Calculated properties

According to rev-vdW-DF2, monoclinic indium monoselenide (C2/m) has a volume of 27 A^3/atom.
At the PBE level, La2ScInO6 (Fm-3m) shows a volume of 14 A^3/atom.
According to MACE-MPA-0 (machine-learned potential), Heusler Co2MnSi has a volume of 11 A^3/atom. As measured, Co2MnSi (Fm-3m) has a volume of 11.09 Å³/atom (diffraction).
At the PBE level, GeSi2N4 (R3m) (+1.5% uniaxial strain along [0001]) shows a volume of 9 A^3/atom.
According to PET-OMAD-S+D3(BJ) (machine-learned potential), Sn2SSe3 (Pm) (+1.6% uniaxial strain along [001]) has a volume of 23 A^3/atom.
According to PBE, beta-Ge3N4 (P63/m) (-1% biaxial strain in the (0001) plane) has a volume of 13 A^3/atom.
At the LDA level, CoRuGeSi (P4mm) (-2% biaxial strain in the (110) plane) shows a volume of 12 A^3/atom.
According to Tersoff (force field), SiGe (P1) (at 10 GPa) (remark: doubtful: it relaxed to a cell whose proportions differ from the given one's by over 8%) has a volume of 18 A^3/atom.
According to LDA, NbAlN2 (P-3m1) has a volume of 9 A^3/atom.
According to PBEsol, Sr2LaNbO6 (P4/mmm) has a volume of 16 A^3/atom.
According to PET-OMat-S (machine-learned potential), 15R-silicon carbide (R3m) (+1.5% biaxial strain in the (0001) plane) has a volume of 11 A^3/atom. In the lab, unstrained SiC (P3m1) shows a volume of 10.33 Å³/atom (diffraction).
At the PBEsol level, Ba4Bi2PN (Amm2) shows a volume of 34 A^3/atom.
According to GFN1-xTB (tight binding), Ga3Al3NAs5 (Pm) (+2.4% uniaxial strain along [001]) has a volume of 21 A^3/atom.
According to PBE, KCo2Cd6In3 (P6/mmm) has a volume of 24 A^3/atom.
According to PBEsol, MoSi2-type Au2Al (at 12 GPa) has a volume of 15 A^3/atom.
According to PBE, BaAl2 (P4/nmm) has a volume of 30 A^3/atom.
According to PBE, IrNiCu2Al4 (Pmmm) has a volume of 13 A^3/atom.
At the AM05 level, TiSi2 (titanium disilicide) (Fm-3m) shows a volume of 17 A^3/atom. When TiSi2 (Fddd) is measured, the volume is 14.14 Å³/atom (diffraction).
According to MACE-MPA-0 (machine-learned potential), TiNb2TaO8 (Pm) has a volume of 12 A^3/atom.
At the PBE level, W6AlSiC4 (P-6m2) shows a volume of 12 A^3/atom.
At the PBE level, Na3TaSb2O9 (P-3m1) shows a volume of 13 A^3/atom.
According to MEAM (force field), Fe4Co3 (R3) (at 2.5 GPa) has a volume of 11 A^3/atom.
According to CHGNet 0.3.0 (machine-learned potential), PdO2 (palladium dioxide) (P4_2/mnm) (at 2 GPa) has a volume of 11 A^3/atom.
At the LCBOP (force field) level, lonsdaleite (C) (P63/mmc) (at 8 GPa) shows a volume of 6 A^3/atom. In experiments on C (P63/mmc) at ambient pressure, the volume is 5.66 Å³/atom (diffraction).
According to PET-OMAD-S (machine-learned potential), Cd2Zn6S6TeSe (Pm) (+1% biaxial strain in the (100) plane) has a volume of 22 A^3/atom.
At the GFN1-xTB (tight binding) level, In4PAs3 (R3m) (+1.2% uniaxial strain along [11-20]) shows a volume of 28 A^3/atom.
According to rev-vdW-DF2, AlB3N4 (Pmm2) has a volume of 10 A^3/atom.
According to SevenNet-0 (machine-learned potential), ScZn3 (P63/mmc) has a volume of 17 A^3/atom.
At the PBEsol level, ZnSiO3 (zinc metasilicate) (Imm2) shows a volume of 9 A^3/atom. In experiments on ZnSiO3 (C2/c), the volume is 11.05 Å³/atom (diffraction).
According to PBE, CoNiAl2 (P2/m) has a volume of 12 A^3/atom.
According to PBEsol, Pb2HfTiO6 (P4/mmm) has a volume of 13 A^3/atom.
At the r²SCAN level, TaCo (Pm-3m) (remark: not the ground state) shows a volume of 14 A^3/atom.